NbSiAs (#129) was studied in PBE, where its density of states within about 0.2 eV of the Fermi level equals 0.196 states/eV per atom.
Zn3Cd2HgS6 (#1) was studied in PET-OMat-S (machine-learned potential), where its bulk modulus equals 59 GPa.
Na3Ag2Cl5 (#166) was studied in PBE (remark: doubtful), where its hole mass (harmonic mean over directions) equals 1.830 m_e.
Within PW91, ZrNbN2 (#187) is found to have a density of states within about 0.2 eV of the Fermi level of 0.382 states/eV per atom and a mean Fermi velocity of 4.240 10⁵ m/s.
Within r²SCAN, neutral interstitial hydrogen in InBP2 (#160) (calculated in a cell of 28 atoms) is found to have a largest shift of a host atom of 0.761 Å.
A neutral Au interstitial in AuSn2Sb2 (P-1) (30-atom cell, from the pure elements) was studied in WC (remark: doubtful: it includes the strain energy of another functional's geometry), where its formation energy equals 1.17 eV.
Within PBE, the ordered CuGa0.5Al0.5O2(11-20) surface (#164) (7.4-Å-thick slab) is found to have a surface energy of 1.04 J/m².
the ordered PtGe0.5Si0.5(010) surface (#11) (3.6-Å-thick slab) was studied in PBEsol, where its mean distance to the nearest neighbour equals 2.423 Å, its distance between the film's outermost nuclei equals 3.002 Å and its shortest distance between two atoms equals 2.386 Å.
ordered Mg0.5Zn0.5O (#156) was studied in HSE06@PBE, where its calculated smallest direct gap equals 3.585 eV. Experimentally, Mg0.5Zn0.5O (alloy, P63mc) has a band gap of 4.5 eV (film).
Within HSE06@PBE, zircon-type YAsO4 (I41/amd) is found to have a calculated band gap of 5.61 eV.
Within PBE+D3, the ordered AlP0.75As0.25(11-20) surface (#160) (7.9-Å-thick slab) (remark: doubtful: it includes the strain energy of another functional's geometry) is found to have a surface energy of 1.02 J/m².
Within PBEsol, a neutral magnesium-site vacancy in ordered Mg0.25Zn0.75O (#38) (calculated in a cell of 32 atoms) (remark: doubtful: the moment doesn't fit the electron count, so bands are partly filled on this k-mesh) is found to have a calculated widest gap near the Fermi level of 1.103 eV and a calculated gap between filled and empty levels of 0.000 eV. In the lab, Mg0.25Zn0.75O (alloy, P63mc) shows a band gap of 3.83 eV (film, optical absorption).
Within PBE, the Ba3Al2Si2(010) surface (#71) (5.0-Å-thick slab) is found to have a density of states within about 0.2 eV of the Fermi level of 0.565 states/eV per atom.
Within HSE06@PBE, the chalcopyrite cadmium germanium phosphide(110) surface (10.1-Å-thick slab) is found to have a calculated band gap of 1.56 eV. Experiment gives bulk CdGeP2 (I-42d) a band gap of 1.72 eV.
Within r²SCAN+SOC, a neutral H interstitial in Hg2Zn3S5 (P1) (30-atom cell, from the pure elements) (remark: doubtful: it includes the strain energy of another functional's geometry) is found to have a formation energy of 2.29 eV.
Within r²SCAN, Pb3Se2Te (C2/c) is found to have a volume of 31.3 Å³ per atom.